First-principles data

| Compound | Symmetry | Case | experimental value | Method | Remark | Result |
|---|---|---|---|---|---|---|
| tetragonal Cu2AlBSe4 | No. 82 | +3% uniaxial strain along [001], other dimensions held | - | PET-MAD-S 1.6 (machine-learned potential) | without LO-TO splitting | highest phonon wavenumber at q = 0 (without LO–TO splitting) 506 1/cm |
| rhombohedral FrBe2BO3F2 | No. 155 | +2% biaxial strain in the (0001) plane | - | DFT-r2SCAN | - | lattice parameter along the a axis 4.553 Å; lattice parameter c 21.54 Å; crystallographic density Dx 4.353 g cm⁻³; mean nearest-neighbour distance 1.633 Å; shortest center-to-vertex distance in the Fr coordination polyhedron 3.043 Å; distance from Fr to its farthest first-shell neighbor 3.043 Å |
| orthorhombic CdZn3Te3S | No. 38 | - | - | PET-MAD-S 1.6 (machine-learned potential) | - | bulk modulus 49 GPa |
| cubic LiMgCuSn | No. 216 | on the lattice of LiMgPtSn | - | HISS | - | computed bandgap 0.00 eV |
| orthorhombic In2B2N3As | No. 25 | - | - | DFT-HSE06 | without LO-TO splitting | highest phonon wavenumber at q = 0 (without LO–TO splitting) 904 1/cm |
| tetragonal MoRh2Zn | No. 123 | - | - | vdW-DF-cx | - | average volume per atom 13.9 A^3/atom |
| orthorhombic Ba4Hf3TiO12 | No. 38 | - | - | DFT-r2SCAN | - | wavenumber of the lowest-lying optical phonon at the Brillouin zone centre (negative if imaginary) 59.82 1/cm; mean clamped-ion dielectric constant 4.475; direction-averaged n(0) 2.115 |
| BeZnSe2 | Pmc21 | - | - | DFT-PBEsol | - | wavenumber of the lowest-lying optical phonon at the Brillouin zone centre (negative if imaginary) 60.01 1/cm; average lattice thermal conductivity at 300 K 18.55 W/m·K; average lattice thermal conductivity of the isotopically pure crystal at 300 K 20.17 W/m·K |
| HfTi2N2 | Immm | - | - | DFT-r2SCAN | - | wavenumber of the lowest-lying optical phonon at the Brillouin zone centre (negative if imaginary) 153.0 1/cm |
| trigonal MgCdZnO3 | No. 156 | - | - | DD-r2SCANH | - | computed bandgap 2.30 eV |
| cubic BaPbO3 | - | - | BaPbO3 (C2/m): volume = 15.47 Å³/atom (diffraction) | SevenNet-l3i5 (machine-learned potential) | - | average volume per atom 16.5 A^3/atom |
| cubic perovskite MgTlF3 | - | - | - | DFT (LDA) | - | average volume per atom 12.8 A^3/atom |
| rutile SnO2 | No. 136 | - | band gap = 3.6 eV (n-type) | B3PW91 | - | computed bandgap 3.00 eV |
| orthorhombic Zr4PtZn | No. 65 | - | - | PET-OMAD-S (machine-learned potential) | - | ΔEf -0.45 eV per atom |
| trigonal MoPt2Au2 | No. 164 | - | - | rev-vdW-DF2 | - | near-Fermi-level density of states (DOS, window half-width ≈ 0.2 eV) 0.882 states/eV per atom |
| cubic TaCu2Al | No. 225 | - | - | DFT-r2SCAN | - | electrical resistivity at 300 K 27.2 micro-ohm cm |